First-principles data

## Cu3LiTe4Ti in P-43m, no. 215, share: 35
HSE06 with 35% exact exchange results
HSE06 bandgap (35% HF exchange): 2.05 eV
measured: band gap 1.34 eV (powder, diffuse reflectance)